DFT results

When C18H8B2N4O4 in P-1 is calculated with optB86b-vdW (remark: doubtful), the electron band mass is 2.54 m_e. When alpha-germanium telluride in R3m is calculated with HSE, the a-axis length is 4.176 Å, the unit cell dimension c is 10.89 Å, the calculated density is 6.065 g cm⁻³, the mean nearest-neighbor separation is 2.816 Å, the shortest Ge nearest-neighbour distance is 2.816 Å and the maximum first-shell Ge–neighbour separation r_max is 3.247 Å. Experimentally, it has a = 4.16, c = 10.677 Å (powder XRD) and a density of 6.19 g/cm³ (298 K). When CoRh3Sb4S4 in R3 is calculated with TASK, the reciprocal of the direction-averaged inverse hole effective mass is 0.433 m_e. When NiAgSn2 in P21/m (-4.5% uniaxial strain along [010]) is calculated with HSE, the volume per atom is 19.4 Å³/atom. When PdIr2Si2 in P-3m1 is calculated with optB88-vdW, the computed band gap is 0.00 eV. When Rb2SbSeCl5 in I4mm (+1.12% shear strain between [110] and [001]) is calculated with GGA-PBEsol, the computed band gap is 0.00 eV. We ran HSE on MgPb3Se2Te2 in Cmm2 and found that its computed minimum direct band gap is 1.053 eV. When CaNi2Pd2Al6 in Amm2 (constrained to the CaNi2Pd2Ga6 lattice) is calculated with HSE, the computed band gap is 0.00 eV. We ran vdW-DF-cx on VSn2PtS8 in P2/m (uniaxially strained by -3.6% along [100]) and found that its density of electronic states g(E) within roughly 0.4 eV on either side of the Fermi level is 0.310 states/eV per atom, its spin polarisation of the electronic states near the Fermi level is 58.34 % and its maximum spin magnetic moment on a single atom is 1.167 Bohr magnetons. We ran LDA on HfMnIrRh in F-43m and found that its net magnetic moment μ is 1.18 μ_B/atom. When Na2CdSiSe4 in I-42m is calculated with LAK, the median of the energy distribution of optical transitions is 6.228 eV. We ran GGA-PBEsol on SnGe4Pb in P3m1 and found that its E_form is 0.14 eV atom⁻¹. We ran LDA on TiAg3 in I4/mmm and found that its bulk modulus is 143 GPa. When Be2SnPbAs4 in I-4 (P = 4 GPa) is calculated with HSE, the volumetric change is -5.275 %. We ran HSE06+D3(BJ) on La2SiBr2 in P-3m1 and found that its volume per atom is 31.6 Å³/atom. We ran r²SCAN on ordered AgGaS1.5Te0.25Se0.25 in P1 and found that its calculated density is 5.031 g cm⁻³, its mean nearest-neighbor separation is 2.383 Å, its a-axis length is 6.683 Å, its b lattice parameter is 6.815 Å, its unit cell dimension c is 8.296 Å and its mean Ga-site bond distance (CN = 4) is 2.348 Å.